Simulation summary

## VCl3 (space group No. 167)
DFT-PBEsol results
average volume per atom: 20.1 Å3/atom
experimental value: VCl3 (R-3): volume 22.62 Å³/atom (diffraction)

## AuS2Cl (space group No. 20), in the AuS2Br lattice
DSH results
theoretical smallest direct gap: 2.324 eV

## NbMoCu6 (space group No. 123)
DFT-PBEsol results
average volume per atom: 12.7 Å3/atom

## ordered In0.25Ga0.5Al0.25Sb (space group No. 82), uniaxially strained by +3% along [110], zero transverse strain
r2SCAN+SOC results
theoretical smallest direct gap: 0.211 eV

## ordered Ba0.25Sr0.75HAs (space group No. 44)
DFT-r2SCAN results
theoretical smallest direct gap: 1.435 eV

## Ba2N2Cl (space group C2/c)
DFT-PBEsol results
average volume per atom: 22.6 Å3/atom

## ordered K2S0.5Se0.5 (space group No. 123)
LAK results
average volume per atom: 35.5 Å3/atom

## GdIr2Ga2 (space group No. 139), ε_[001] = +2%, uniaxial
DFT-r2SCAN results
mean density of states in a window of roughly ±0.2 eV centred on EF: 0.471 states/eV per atom
DOS spin polarization near EF: -10.10 %
maximum local spin moment: 7.157 Bohr magnetons
energy difference ΔE with respect to the unstrained lattice: 3.329 meV per atom
uniaxial normal stress (compression negative): 2.827 GPa